DFT results

ordered Hf0.5Zr0.5Se2 in P-3m1, #164, +2% equibiaxial strain in (0001)
functional: LDA
minimum optical phonon frequency ω_min at the Γ point (imaginary modes negative): 26.65 1/cm

CuPt-ordered GaP0.5As0.5, under uniaxial strain of -2% in the [11-20] direction
functional: PBE0@PBE
calculated smallest direct gap: 2.097 eV
measured: GaP0.5As0.5 (alloy, F-43m): smallest direct gap = 2.04 eV (polycrystal, 1e+17 carriers per cm³, 300 K, electroreflectance)

KLiS2 in P3m1
functional: HSE06@PBE
calculated smallest direct gap: 2.200 eV

wurtzite cadmium selenide
functional: PBE
single-crystal elastic constant C33: 73.34 GPa
single-crystal elastic constant C44: 12.72 GPa
Poisson's ratio (Voigt–Reuss–Hill average): 0.354
polycrystalline longitudinal sound velocity: 3.483 km s⁻¹
speed of sound (shear waves, polycrystal): 1.657 km s⁻¹
θD from elastic constants: 178.9 K
measured: C33 = 83.6 GPa (single crystal, 298 K), C44 = 13.17 GPa (single crystal, 298 K), Poisson's ratio = 0.38 (polycrystal, 295 K, from pulse-echo speeds of sound), longitudinal speed of sound = 3.57 km/s (single crystal, low temperature, resonant Brillouin scattering), transverse speed of sound = 1540 m/s (hexagonal, class 6mm, piezoelectrically stiffened shear mode v4D), Debye temperature = 180 K

YGaN2 in P3m1, #156
functional: HSEsol
calculated smallest direct gap: 2.443 eV

ordered KMg0.5Zn0.5H3 in Fm-3m, #225
functional: PBE
remark: doubtful: it includes the strain energy of another functional's geometry
formation energy from the elements: -0.13 eV per atom

PbAl2HfO6 in P4/mmm, #123, in the BaAl2HfO6 lattice
functional: rev-vdW-DF2
me*: 0.49 mₑ

ordered Na0.5Li0.5CuTe in P-3m1, #164
functional: WC
volume: 20.6 Å^3/atom

Li2AuCl3 in P-3m1, #164, in the In2AuCl3 lattice
functional: PBEsol
calculated Eg: 1.14 eV

NbMoN2 in P-3m1, +1.5% biaxial strain in the (0001) plane
functional: PBEsol
volume: 10.3 Å^3/atom

zinc-blende boron antimonide
functional: LDA
calculated smallest direct gap: 2.844 eV

BaZnAsF in P4/nmm, #129
functional: PBEsol
formation energy from the elements: -1.88 eV per atom

SrHfBi2Sb4 in P4/mmm, #123, under 4 GPa pressure
functional: revPBE
calculated Eg: 0.00 eV

lanthanum dititanate (La2Ti2O7) in Cmc2_1, #36
functional: LDA
directionally averaged hole effective mass (harmonic mean): 3.651 mₑ

TaNbMoP3 in Amm2, +1% uniaxial strain along [100]
functional: PBEsol
volume: 15.1 Å^3/atom

M-YTaO4 in C2/c
functional: MACE-MPA-0 (machine-learned potential)
volume: 12.7 Å^3/atom
measured: YTaO4 (P2/c): volume = 12.21 Å³/atom (diffraction)

NbMoSe4, freestanding sheet
functional: optB88-vdW
remark: doubtful: it includes the strain energy of another functional's geometry
formation energy from the elements: -0.66 eV per atom

WMo3 in P2/m
functional: SCAN
volume: 15.6 Å^3/atom

Pb2ZrTiO6 in P4mm, -3.6% biaxial strain in the (100) plane
functional: PBE
volume: 13.6 Å^3/atom

ordered Ge0.5Si2.5N4 in I-4, #82, under uniaxial strain of -1% in the [110] direction
functional: GFN1-xTB (tight binding)
volume: 10.6 Å^3/atom

copper(II) selenide (CuSe) in P4/nmm, #129, +1.6% equibiaxial strain in (001)
functional: PBE+D3(BJ)
remark: without LO-TO splitting
ω_max(Γ): 237 1/cm
measured: unstrained CuSe (hexagonal CuSe, P63/mmc): highest zone-centre phonon = 262 cm⁻¹ (powder, micro-Raman spectroscopy)

Li3Ru3PdO8 in R-3m, #166, in the Li3Fe3PdO8 lattice
functional: PBEsol
magnetic moment per atom: 0.20 μ_B/atom

Al3PAs2 in I-4m2, #119
functional: PBE+D3(BJ)
Hill shear modulus: 42.58 GPa
Hill-averaged Young's modulus: 108.1 GPa
single-crystal elastic constant C11: 144.0 GPa
single-crystal elastic constant C12: 31.73 GPa
single-crystal elastic constant C13: 59.17 GPa

PtCoGeSi in Pmc2_1, #26, under uniaxial strain of -1.5% in the [100] direction
functional: AM05
electronic DOS in a window of about ±0.2 eV centered on the Fermi energy: 0.285 states/eV per atom

monoclinic titanium monoxide
functional: PBEsol
calculated Eg: 0.00 eV

YAl2N3 in P-3m1, #164
functional: PBE
Hill shear modulus: 118.5 GPa
Hill-averaged Young's modulus: 297.1 GPa
single-crystal elastic constant C11: 374.8 GPa
single-crystal elastic constant C12: 130.7 GPa
single-crystal elastic constant C13: 80.07 GPa

perovskite yttrium chromite, -0.5% equibiaxial strain in (001)
functional: PBE
remark: not the ground state
volume: 11.1 Å^3/atom

WReO6 in Pmma, #51, +3% [100] uniaxial strain, lateral dimensions fixed
functional: PBEsol
⟨dNN⟩: 1.894 Å
shortest W–neighbor distance in the first coordination shell: 1.887 Å
longest W–neighbour distance in the first coordination sphere: 1.944 Å

ordered Hf0.25Zr0.25Ti0.5S2 in Cmm2, #35, +2% equibiaxial strain in (001)
functional: PBE
volume: 22.0 Å^3/atom

CaH2O2, sheet, +3% biaxial strain in its plane
functional: r2SCAN
conduction band minimum below the vacuum level: 0.81 eV

Cu5Hg in P3m1, #156
functional: PET-OMAD-S (machine-learned potential)
formation energy from the elements: 0.18 eV per atom

ZnSnO2 in P2_1/m, #11
functional: rev-vdW-DF2
volume: 15.4 Å^3/atom